Compound, Space group, Case, Theory, Remark, Theoretical band gap [eV], experiment
CSi₂N₄, "P2₁/m, no. 11", -, HSE06@PBE, -, 3.62, -
ordered In₀.₅Ga₀.₅ (110) surface, "Pm-3m, no. 221", 7.5 Å thick film, r2SCAN, -, 0.00, -
SnSSe, "P-3m1, no. 164", "isolated sheet, number of layers: 1", HSE06@PBE, -, 1.59, "SnSSe (alloy, P-3m1): band gap = 1.59 eV (nanostructure, diffuse reflectance)"
BiSb (bismuth antimonide), "R3m, no. 160", "(11-20) facet, 11.1 Å thick film", PBE, doubtful: the gap is so narrow that the bands may be crossed or inverted, 0.08, -
BN (boron nitride), "P-6m2, no. 187", "isolated sheet, 4-layer-thick film", PBE0, -, 6.39, "BN (P-6m2): optical gap = 5.83 eV (film, 1 layer, UV-vis absorption)"
2H-tin disulfide, -, "isolated sheet, 2-layer-thick film", PBE0@PBE, -, 3.01, SnS2 (P-3m1): band gap = 2.27 eV (monolayer)
ordered Hf₀.₅Zr₀.₅SeTe, "P2/m, no. 10", "isolated sheet, number of layers: 1", PBE+D3(BJ), -, 0.00, -
Cd₂AsPTe₆, "Cm, no. 8", -, PBE+D3(BJ), doubtful: the gap is so narrow that the bands may be crossed or inverted, 0.05, -
TaSbNbAsO₁₀, "Amm2, no. 38", -, PBE0, -, 4.85, -
4H-silicon carbide, "P6₃mc, no. 186", -, PBE0@PBE, -, 3.80, "band gap = 3.27 eV (4H, 298 K)"
orthorhombic tantalum(V) nitride (001) surface, -, 15.4 Å thick film, HSE06@PBE, -, 2.41, -
MgSiP2, Pna21, "(010) surface, 4.0 Å film", LDA, -, 1.62, "bulk MgSiP2 (chalcopyrite, I-42d): band gap = 2.03 eV (298 K, pseudodirect, E perpendicular to c, photoconductivity)"